DFT results

[r2SCAN] ordered Mg0.5Cd0.5Se in P-4m2, #115, biaxial ε∥ = +0.75%, (100) plane (remark: without LO-TO splitting): highest optical phonon frequency at Γ = 313 1/cm
[r2SCAN] NTaV2 in C2/m, #12 (remark: without LO-TO splitting): highest optical phonon frequency at Γ = 710 1/cm
[PBEsol] ordered Sc0.875Ga0.125N in I4/mmm, #139 (remark: without LO-TO splitting): highest optical phonon frequency at Γ = 628 1/cm
[PET-OMat-S (machine-learned potential)] Ag3Cs3P2 in R-3m, #166 (remark: without LO-TO splitting): highest optical phonon frequency at Γ = 289 1/cm
[r2SCAN] F2FeO2Pb2 in I4/mmm, #139 (remark: without LO-TO splitting): highest optical phonon frequency at Γ = 441 1/cm
[HSE06] Cd3HgS2Se2 in R3m, #160, biaxial ε∥ = +2%, (10-10) plane (remark: without LO-TO splitting): highest optical phonon frequency at Γ = 280 1/cm
[HSE06] CdIn2Zr in P4/mmm, #123 (remark: without LO-TO splitting): highest optical phonon frequency at Γ = 186 1/cm
[r2SCAN] F5Fr2Zn in P4/mmm, #123, +2% uniaxial deformation along [110] (remark: without LO-TO splitting): highest optical phonon frequency at Γ = 472 1/cm
[rVV10] NbSe4W in P2/m, #10 (remark: without LO-TO splitting): highest optical phonon frequency at Γ = 290 1/cm
[rev-vdW-DF2] SbSeI in P63mc (remark: without LO-TO splitting): highest optical phonon frequency at Γ = 196 1/cm; vs measured: SbSeI (Pnma): highest zone-centre phonon 206 cm⁻¹ (film, Raman scattering)
[PET-OMat-S (machine-learned potential)] AlAsGa2Sb2 in P3m1, #156 (remark: without LO-TO splitting): highest optical phonon frequency at Γ = 317 1/cm
[r2SCAN] Hg3MgSe2Te2 in Cmm2, #35 (remark: without LO-TO splitting): highest optical phonon frequency at Γ = 281 1/cm